Simulation summary

compound, symmetry, system, functional, remark, result, observed
RaN2, C2/c, -0.75% biaxial strain in the (010) plane, PET-MAD-S 1.6 (machine-learned potential), -, strain energy per atom 0.388 meV/atom; mean biaxial stress (tension positive) -0.389 GPa, -
Ti4Co3IrAs4, P-43m, -, HSE06, -, threshold energy for strong absorption (10 per micrometer) 2.717 eV; optical reflectance for 589 nm light 39.39 %; refractive index n (λ = 589 nm) 4.370; refractive index n (λ = 193 nm) 1.713; Im(ñ) at 193 nm 2.128, -
BaTaCoO6, P312, -, MACE-MPA-0 (machine-learned potential), -, volume per atom 14.9 A^3/atom, -
Mo3Au2, I4/mmm, -, PBEsol, -, B0 218 GPa, -
Li2HgSiS3Se, P1, -, OFR2, doubtful: it includes the strain energy of another functional's geometry, "E_rel (reference: Cm ordering, 67% unlike pairs) 3.524 meV/atom", -
Sr2Bi2O2Se3, C2/m, -3% biaxial strain in the (001) plane, MACE-MPA-0 (machine-learned potential), -, strain energy per atom 13.93 meV/atom; mean biaxial stress (tension positive) -3.069 GPa, -
C12H14N4O6Hg, P-1, -, evGW0@r²SCAN, -, theoretical E_gap 5.07 eV, -
ZnSc3AsTe4, P1, -, r²SCAN, doubtful, harmonic mean of the directional hole effective masses 2.339 m₀, -
Pd8TeSe, C2, +1% biaxial strain in the (001) plane, PBEsol, -, theoretical E_gap 0.00 eV, -
LaF2I, R-3m, -3% biaxial strain in the (0001) plane, rev-vdW-DF2, doubtful: two programs disagree under rev-vdW-DF2, theoretical direct band gap 3.097 eV, -
Au9Zn2, C2/m, -, vdW-DF-cx, doubtful: it includes the strain energy of another functional's geometry, E_f -0.10 eV per atom, -
Mo3RuIrPt, Amm2, at 12 GPa, r²SCAN, -, theoretical E_gap 0.00 eV, -
Pb3ZnSSe3, Amm2, at 2 GPa, M11, -, theoretical direct band gap 4.996 eV, -
HgSnBi2, Pm-3m, -, PET-OMat-S (machine-learned potential), -, volume per atom 29.6 A^3/atom, -
γ-trititanium pentoxide, -, -1.2% uniaxial strain along [100], GFN1-xTB (tight binding), -, volume per atom 9.4 A^3/atom, "unstrained Ti3O5 (C2/c): volume = 10.68 Å³/atom (300 K, diffraction)"
CaZn2Ga, R-3m, -, HSE06, -, E_f -0.21 eV per atom, -
Hf4FeCu3, P4/mmm, -, PBEsol, -, c13 130.2 GPa; c33 185.6 GPa; c44 51.83 GPa; maximum site-projected spin moment 0.695 μ_B; Poisson's ratio (Voigt–Reuss–Hill average) 0.371; longitudinal sound speed in the polycrystalline material 4.039 km s⁻¹, -
C4H12F4O2Se2Sn2, P-1, "+2.4% uniaxial strain along [100], other dimensions held", HSE06+D3, -, theoretical E_gap 4.74 eV, -
lead(II) oxide, Fm-3m, on the lattice of BaO, PBE0, -, theoretical direct band gap 1.221 eV, "unstrained PbO (P4/nmm): smallest direct gap = 2.84 eV (300 K, optical absorption)"
Tl2SnF2Cl4, C2/m, -2% biaxial strain in the (001) plane, vdW-DF-cx, -, theoretical E_gap 2.71 eV, -
Ag4PbBi, F-43m, -, HSE06, -, frequency of the lowest Γ-point optical mode (negative values denote imaginary frequencies) 33.31 cm-1, -
chalcopyrite silver aluminium selenide, I-42d, +1% uniaxial strain along [001], MACE-MPA-0 (machine-learned potential), -, strain energy per atom 0.194 meV/atom; uniaxial stress (tension positive) 0.251 GPa, -
MgCdZn4Se6, P3m1, -1.5% uniaxial strain along [1-100], GLLB-SC, -, electron band mass 0.13 m₀, -
HgGa4As4Se, R3m, -, PBEsol, doubtful: the gap is so narrow that the bands may be crossed or inverted, theoretical E_gap 0.05 eV, -